Computed values

| formula | symmetry | system | method | remark | result | experimental value |
|---|---|---|---|---|---|---|
| Zn4Te3Se | Cm | - | DFT-PBEsol | doubtful | static dielectric constant κ 10.0 | - |
| InZn₃LaEu | P3m1, trigonal | - | DFT-PBEsol | - | volume per atom 23.0 A^3/atom | - |
| Pd₃NiSi₈ | Pm-3m, cubic | - | DFT (LDA) | - | incompressibility 151 GPa | - |
| KRbMgZn2Se4 | Cm | - | DFT (r2SCAN) | - | direction-averaged optical dielectric constant 4.717; n∞ (orientational average) 2.172 | - |
| Cu5Ge | P2/m | - | DFT (r2SCAN) | - | computed VBM–CBM gap 0.00 eV | - |
| RuAl2 | P4/mmm | - | DFT (r2SCAN) | - | D_calc 5.150 g/cm3; average distance from each atom to its closest neighbor 2.533 Å; length of lattice vector a 4.195 Å; c-axis lattice parameter 2.840 Å; mean bond length between the Al site and its 15 nearest neighbours 3.214 Å | RuAl2 (Fddd): density = 6.206 g/cm³ (X-ray) |
| ZnBaOSe | P6₃mc, hexagonal | at the lattice parameters of BaZnOS | DFT-PBEsol | - | static dielectric constant κ 10.8 | - |
| V2B3 | Cmcm | +1% uniaxial strain along [100] | hybrid DFT (HSE06) | - | volume per atom 8.1 A^3/atom | unstrained V2B3 (Cmcm): volume = 8.41 Å³/atom (diffraction) |
| ilmenite-type MgGeO3 | R-3 | +1.5% biaxial strain in the (10-10) plane | hybrid DFT (HSE06) | - | lowest ω_opt(Γ) (< 0 if imaginary) 198.1 cm-1 | - |
| ZnCd₂MgO₄ | Imma, orthorhombic | - | GW (G0W0 from HSE06) | - | computed smallest direct gap 2.187 eV | - |
| ordered SrTe₀.₂₅Se₀.₇₅ | Pmmm, orthorhombic | - | r²SCAN+D3(BJ) | - | heat of formation -2.30 eV/atom | - |
| V₂ScLuO₈ | I-4m2, tetragonal | - | SCAN | doubtful: it includes the strain energy of another functional's geometry | energy relative to the composition-weighted average of ScVO₄ and LuVO₄ in their I41/amd forms 6.813 meV/atom | - |